We ran r2SCAN0 on TiO2-II (Pbcn) (under uniaxial strain of -1.5% in the [001] direction) and found that its calculated band gap Eg is 5.37 eV. Experiment gives TiO2 (Pbcn) a band gap of 3.18 eV (powder, nanostructure, valence-loss EELS and UV-VIS diffuse reflectance).
We ran HSE06@PBE on orthorhombic NbAlPb2O6 (Pmm2) (+1.5% biaxial strain in (001), no Poisson relaxation) and found that its calculated band gap Eg is 2.74 eV.
We ran HSEsol on cubic VZn4N4 (P-43m) and found that its calculated band gap Eg is 0.00 eV.
When InGaAlSb3 (P3m1) (+0.5% biaxial strain in the (0001) plane) is calculated with AM05, the calculated band gap Eg is 0.00 eV.
When In4Se3S (P3m1) is calculated with r2SCAN+rVV10, the calculated band gap Eg is 0.75 eV.
We ran GW (G0W0 from PBE) on monoclinic ScY2BN4 (P2/m) (remark: doubtful: the step to a band edge, which was taken from another method's bands, may not hold here) and found that its calculated band gap Eg is 0.62 eV.
When tetragonal TiSc2SrO6 (P4/mmm) is calculated with PBE, the calculated band gap Eg is 0.25 eV.
When B2NP (P3m1) (+3% uniaxial strain along [0001]) is calculated with PBEsol, the calculated band gap Eg is 0.00 eV.
When SnTiO2S (Pmm2) is calculated with HSE06, the calculated band gap Eg is 0.27 eV.
We ran PBE0@PBE on LuYO3 (P3m1) and found that its calculated band gap Eg is 6.66 eV.
When α-quartz-type CO2 is calculated with WC, the calculated band gap Eg is 6.16 eV.
We ran WC on an ultrathin sheet of VBiBr6 (uniaxial strain of +3% parallel to the shortest primitive vector, no Poisson relaxation) (remark: doubtful: the gap is so narrow that the bands may be crossed or inverted) and found that its calculated band gap Eg is 0.09 eV.
We ran RPBE on trigonal TiSi3O8 (P3m1) and found that its calculated band gap Eg is 4.25 eV.
We ran WC on pretulite (ScPO4) (+2% biaxial strain in (001), no Poisson relaxation) and found that its calculated band gap Eg is 4.35 eV. In experiments on unstrained ScPO4 (I41/amd), the optical gap is 7.5 eV (powder, exciton peak in VUV luminescence excitation spectrum).
We ran r2SCAN on trigonal PtSnHfSe6 (P3m1) (remark: doubtful: so small a gap may close between the k-points) and found that its calculated band gap Eg is 0.07 eV.
We ran LDA on monoclinic MoTi4N5 (C2/m) ((001) biaxial strain, ε = -1%) and found that its calculated band gap Eg is 0.00 eV.
We ran PBEsol on NaCl-type SrSe and found that its calculated band gap Eg is 2.03 eV. In experiments on it, the band gap is 3.81 eV (NaCl structure, 2 K, indirect, X-Gamma).
We ran LDA on α-GeSe (Pnma) and found that its calculated band gap Eg is 0.19 eV. Measurements on it find a band gap of 1.08 eV (indirect).
When ZnTe (F-43m) is calculated with HSE06@PBE, the calculated band gap Eg is 2.38 eV. In experiments on ZnTe (F-43m), the band gap is 2.3 eV (zincblende).
We ran HSE06@PBE on an ultrathin sheet of InTeI and found that its calculated band gap Eg is 2.72 eV.
When tetragonal Al5Ti3 (P4/mmm) (in the unit cell of Mo3Al5) is calculated with PBE, the calculated band gap Eg is 0.00 eV.
When TaNb2N3 (Cm) (-1.6% biaxial strain in the (001) plane) is calculated with PBE, the calculated band gap Eg is 0.00 eV.
When monoclinic ZrCaO3 (Cm) ((010) biaxial strain, ε = -1.6%) is calculated with r2SCAN, the calculated band gap Eg is 3.67 eV.
When Co3Ir2Si10 (R-3m) is calculated with PBE, the calculated band gap Eg is 0.00 eV.
We ran GW (G0W0 from PBEsol) on rhombohedral YNaAsBr (R3m) ((0001) biaxial strain, ε = -1%) and found that its calculated band gap Eg is 2.78 eV.
When KZn2BO3Cl2 (R32) (+1.6% biaxial strain in the (0001) plane) is calculated with HSE06@PBE, the calculated band gap Eg is 5.71 eV. Experiment gives unstrained KZn2BO3Cl2 (R32) an optical gap of 6.42 eV (UV absorption edge).
When orthorhombic WTiSi4 (Amm2) (under uniaxial strain of -1.2% in the [001] direction) is calculated with PBEsol, the calculated band gap Eg is 0.00 eV.
We ran SCAN on monoclinic ordered Si2.5Ge0.5Sb4 (Pm) (under uniaxial strain of +1% in the [100] direction) and found that its calculated band gap Eg is 0.00 eV.
When tetragonal AgMo (P4/nmm) (in the unit cell of ZrAg) is calculated with WC, the calculated band gap Eg is 0.00 eV.
When cubic HfSiO4 (F-43m) ((001) biaxial strain, ε = -1%) is calculated with PBE, the calculated band gap Eg is 4.77 eV. In experiments on unstrained HfSiO4 (amorphous), the band gap is 6.0 eV.
When tetragonal Zr2LaNaO6 (P4/mmm) is calculated with HSE06@PBE, the calculated band gap Eg is 5.00 eV.
When monoclinic W2MoGeSi5 (Cm) is calculated with r2SCAN, the calculated band gap Eg is 0.00 eV.